First-principles data

LDA run on GaLaMgZn2 [I-4m2] finished: volume = 20 A^3/atom
Stillinger-Weber (force field) run on Cd4SSe2Te [R3m] finished: volume = 28 A^3/atom
r2SCAN run on molybdenum diphosphide [C2/m], (001)-plane biaxial strain: -1.5% finished: volume = 14 A^3/atom
r2SCAN+D4 run on BiCdClO2 [P2_1/m] finished: volume = 19 A^3/atom; vs experiment: volume 18.65 Å³/atom (293 K, diffraction)
MACE-MPA-0 (machine-learned potential) run on AlCs2ScTe4 [C2], (001)-plane biaxial strain: +1% finished: volume = 45 A^3/atom
PBEsol run on Eu6STe5 [C2/m] finished: volume = 31 A^3/atom
MACE-MPA-0 (machine-learned potential) run on C3GeSn2 [P3m1] finished: volume = 15 A^3/atom
OFR2 run on AlB2-type ScZn2, (0001)-plane biaxial strain: -3% finished: volume = 16 A^3/atom
WC run on LiRbTe [F-43m] finished: volume = 39 A^3/atom
PET-OMat-S (machine-learned potential) run on Al2MgTe4 [P-42m] finished: volume = 33 A^3/atom
PBEsol run on Pd4Se [P-42_1c], +1.2% [001] uniaxial strain finished: volume = 15 A^3/atom
PBEsol+U run on BiLaMnO6 [P312] (remark: not the ground state) finished: volume = 14 A^3/atom
SOGGA run on Ag2CdSiSe3Te [Cm] finished: volume = 26 A^3/atom
PET-OMat-S (machine-learned potential) run on CoFeNi4Ta2 [Cmmm] finished: volume = 12 A^3/atom
r2SCAN+SOC run on AlHg3La [I4mm], (001)-plane biaxial strain: +0.5% finished: volume = 24 A^3/atom
PBEsol run on CdMg2Te4Zn [P-4m2] finished: volume = 32 A^3/atom
HSE06 run on Lu4SSe5 [Pm] finished: volume = 27 A^3/atom
PBEsol run on Cu2HgSiSTe2Se [Cm] finished: volume = 24 A^3/atom
HSE06 run on HgKTeTl [F-43m] finished: volume = 35 A^3/atom
PET-OMat-S (machine-learned potential) run on NbW [Fd-3m] finished: volume = 17 A^3/atom
MACE-MPA-0 (machine-learned potential) run on AgInMgSn [Cm] finished: volume = 25 A^3/atom
rev-vdW-DF2 run on CdI2-type tin diselenide, (0001)-plane biaxial strain: +1.5% finished: volume = 27 A^3/atom; vs experiment: unstrained SnSe2 (P-3m1): volume 25.64 Å³/atom (diffraction)
SevenNet-0 (machine-learned potential) run on B1 barium oxide finished: volume = 22 A^3/atom
r2SCAN run on A15 tungsten finished: volume = 16 A^3/atom; vs experiment: volume 16.42 Å³/atom (diffraction)